First-principles data

MACE-MPA-0 (machine-learned potential) gives Ti8Ge [I4/mmm] (-1% uniaxial strain along [110]) (remark: doubtful: it relaxed to a cell whose proportions differ from the given one's by over 8%) a volume per atom of 16.6 Å^3/atom.
vdW-DF2 gives monoclinic GaBNP [C2/m, No. 12] a directional harmonic mean hole mass ⟨1/m_h*⟩⁻¹ of 0.623 m_e.
PBE+U gives orthorhombic Gd₅Ga₂P [Amm2, No. 38] a cell parameter a of 6.432 Å, a unit cell dimension b of 15.05 Å and a c-axis length of 8.622 Å.
DFT-PBEsol predicts that Ba2ZrO4 [I4/mmm] (on the lattice of Ba2AlO4) has an elastic stiffness coefficient c33 of 340.1 GPa, an elastic stiffness coefficient c44 of 24.61 GPa and a Poisson's ratio (Voigt–Reuss–Hill average) of 0.369.
DFT-r2SCAN predicts that MgYRh2Ga2 [P-3m1] has a bulk modulus K of 109 GPa.
PET-MAD-S 1.6 (machine-learned potential) predicts that rhombohedral BaTiP₂ [R-3m, No. 166] has an elastic stiffness coefficient c44 of 62.81 GPa, a Poisson's ratio (Voigt–Reuss–Hill average) of 0.229, a longitudinal wave speed c_L in a polycrystal of 5.561 km/s, a v_t (polycrystal) of 3.297 km/s and a Debye temperature from elastic constants of 383.1 K.
DFT-HSE06 predicts that tetragonal Mg₃HfAu₄ [P4/mmm, No. 123] has a volume per atom of 18.2 Å^3/atom.
DFT-PBEsol predicts that orthorhombic Pd₄In [Imma, No. 74] has a volume per atom of 15.6 Å^3/atom.
PET-OMAD-S+D3(BJ) (machine-learned potential) gives In7N2PAs4 [Imm2] a formation enthalpy of 0.01 eV per atom.
HSE06+D3(BJ) gives orthorhombic Ta₃ReS₆Se₂ [Imm2, No. 44] (biaxially strained by -3% in the (010) plane) a calculated band gap of 0.00 eV.
DFT-PBEsol predicts that orthorhombic Ni₂AgSn [Ama2, No. 40] has a calculated band gap of 0.00 eV.
HSE06+D3 predicts that C18H16N2O4 [P-1] (-3% biaxial strain in the (100) plane) (remark: doubtful) has an electron effective mass m* of 1.98 m_e.
GW (G₀W₀@HSE06) gives cubic PbTi₂GeO₆ [Fm-3m, No. 225] (at 8 GPa) a calculated band gap of 3.19 eV.
HISS predicts that orthorhombic HgScAu [Cmcm, No. 63] has a volume per atom of 19.8 Å^3/atom.
PET-OMat-S (machine-learned potential) gives tetragonal ordered Ge₀.₅Sn₀.₅S₀.₅Te₀.₅ [I-4m2, No. 119] (remark: without LO-TO splitting) a top zone-centre optical mode of 185 cm-1.
TASK predicts that hexagonal GaSeF [P6₃mc, No. 186] has a directional harmonic mean hole mass ⟨1/m_h*⟩⁻¹ of 0.257 m_e.
MACE-MPA-0 (machine-learned potential) gives tetragonal ordered Ba₀.₅Ca₀.₅PdSi [P4mm, No. 99] an elastic stiffness coefficient c44 of 20.66 GPa, a Poisson's ratio (Voigt–Reuss–Hill average) of 0.255, a longitudinal wave speed c_L in a polycrystal of 3.353 km/s, a v_t (polycrystal) of 1.923 km/s and a Debye temperature from elastic constants of 221.9 K.
DFT-HSE06 predicts that trigonal Li₂NbF₆ [P-31m, No. 162] has a volume per atom of 10.9 Å^3/atom. Experimentally, it has a volume of 10.95 Å³/atom (diffraction).
EAM (force field) predicts that monoclinic Co₈Pt₃ [C2/m, No. 12] has a volume per atom of 12.0 Å^3/atom.
PET-MAD-S 1.6 (machine-learned potential) gives hexagonal Hf₃Zr₃CoBi₂ [P-62m, No. 189] (biaxially strained by +1% in the (0001) plane) a strain energy E_s of 2.599 meV atom⁻¹ and an average in-plane normal stress (+ tensile, − compressive) of 1.893 GPa.
optB88-vdW predicts that cubic InMn₄NiSe₈ [F-43m, No. 216] has a calculated band gap of 0.00 eV.
r2SCAN+rVV10 predicts that tetragonal Ni₅SnS₂ [I4/mmm, No. 139] (using the Ni₅GeS₂ cell parameters) has a mean density of states in a window of roughly ±0.2 eV centred on E_F of 0.546 states/eV per atom.
DFT-HSE06 predicts that hexagonal Nb₂MoS₄Se₂ [P-6m2, No. 187] has a mean density of states in a window of roughly ±0.2 eV centred on E_F of 0.446 states/eV per atom.
DFT-r2SCAN gives monoclinic TiV₂NbO₈ [P2/m, No. 10] (at 2.5 GPa) a maximum distance from O to its first-shell neighbors of 2.052 Å and a volumetric strain of -1.198 %.